Calculated properties

| crystal | symmetry | system | expt. | functional | result |
|---|---|---|---|---|---|
| Zr4C2TeSe | P-6m2 | - | - | r²SCAN | elastic tensor component C33 289.1 GPa; elastic tensor component C44 118.1 GPa; Poisson's ratio (Hill) 0.219; vL (polycrystal) 6.362 km s⁻¹; polycrystalline transverse sound velocity 3.816 km s⁻¹; Debye temperature from elastic wave velocities 485.4 K |
| tetragonal Co4ZnIn3 | P4/mmm | - | - | r²SCAN | elastic tensor component C33 231.3 GPa; elastic tensor component C44 99.38 GPa; Poisson's ratio (Hill) 0.293; vL (polycrystal) 5.205 km s⁻¹; polycrystalline transverse sound velocity 2.814 km s⁻¹; Debye temperature from elastic wave velocities 389.3 K |
| tetragonal oxovanadium(V) phosphate | P4/nmm | initial symmetry P4/nmm | - | r²SCAN | elastic tensor component C33 35.42 GPa; elastic tensor component C44 23.82 GPa; Poisson's ratio (Hill) 0.231; vL (polycrystal) 6.231 km s⁻¹; polycrystalline transverse sound velocity 3.684 km s⁻¹; Debye temperature from elastic wave velocities 537.4 K |
| tetragonal beta-bismuth sesquioxide | - | - | Bi2O3 (α, P21/c): Debye temperature 316 K | r²SCAN | elastic tensor component C33 77.94 GPa; elastic tensor component C44 31.45 GPa; Poisson's ratio (Hill) 0.168; vL (polycrystal) 2.904 km s⁻¹; polycrystalline transverse sound velocity 1.835 km s⁻¹; Debye temperature from elastic wave velocities 232.2 K |
| tetragonal RuGe2 | I4/mcm | - | - | HSE | elastic tensor component C33 325.7 GPa; elastic tensor component C44 85.30 GPa; highest Γ-point phonon frequency of the simulation cell 293.4 1/cm; Poisson's ratio (Hill) 0.293; vL (polycrystal) 5.743 km s⁻¹; polycrystalline transverse sound velocity 3.107 km s⁻¹ |
| rhombohedral B13C2 | R-3m | - | - | HSE | elastic tensor component C33 472.9 GPa; elastic tensor component C44 63.33 GPa; Poisson's ratio (Hill) 0.262; vL (polycrystal) 12.83 km s⁻¹; polycrystalline transverse sound velocity 7.282 km s⁻¹; Debye temperature from elastic wave velocities 1239 K |
| V4AuAlB2 | P-6m2 | - | - | GGA-PBEsol | elastic tensor component C33 314.2 GPa; elastic tensor component C44 104.5 GPa; Poisson's ratio (Hill) 0.269; vL (polycrystal) 6.391 km s⁻¹; polycrystalline transverse sound velocity 3.591 km s⁻¹; Debye temperature from elastic wave velocities 513.6 K |
| tetragonal niobium(III) nitride | I4_1md | - | NbN (hexagonal epsilon-NbN, P63/mmc): Poisson's ratio 0.272 (ceramic, 300 K, ultrasonic interferometry), longitudinal speed of sound 8.77 km/s (ceramic, 300 K, ultrasonic interferometry), transverse speed of sound 4.91 km/s (ceramic, 300 K, ultrasonic interferometry), Debye temperature 738 K (ceramic, 300 K, from elastic constants, ultrasonic interferometry) | r²SCAN | elastic tensor component C33 646.8 GPa; elastic tensor component C44 221.5 GPa; Poisson's ratio (Hill) 0.203; vL (polycrystal) 8.980 km s⁻¹; polycrystalline transverse sound velocity 5.479 km s⁻¹; Debye temperature from elastic wave velocities 813.4 K |
| tetragonal Ba2Zr2N5 | P4/mmm | constrained to the Ba2Zr2O5 lattice | - | GGA-PBEsol | elastic tensor component C33 151.1 GPa; elastic tensor component C44 58.87 GPa; Poisson's ratio (Hill) 0.360; vL (polycrystal) 5.703 km s⁻¹; polycrystalline transverse sound velocity 2.670 km s⁻¹; Debye temperature from elastic wave velocities 356.0 K |
| trigonal Ba6NiCu | P-31c | - | - | HSE | elastic tensor component C33 26.28 GPa; elastic tensor component C44 6.56 GPa; Poisson's ratio (Hill) 0.238; vL (polycrystal) 2.368 km s⁻¹; polycrystalline transverse sound velocity 1.389 km s⁻¹; Debye temperature from elastic wave velocities 123.1 K |
| tetragonal SiGeO4 | I-4 | - | - | vdW-DF-cx | elastic tensor component C33 66.97 GPa; elastic tensor component C44 25.24 GPa; Poisson's ratio (Hill) 0.257; vL (polycrystal) 4.507 km s⁻¹; polycrystalline transverse sound velocity 2.578 km s⁻¹; Debye temperature from elastic wave velocities 351.9 K |
| rhombohedral CaGa2GeO6 | R-3 | - | - | r²SCAN | elastic tensor component C33 163.0 GPa; elastic tensor component C44 39.80 GPa; Poisson's ratio (Hill) 0.272; vL (polycrystal) 6.743 km s⁻¹; polycrystalline transverse sound velocity 3.772 km s⁻¹; Debye temperature from elastic wave velocities 544.9 K |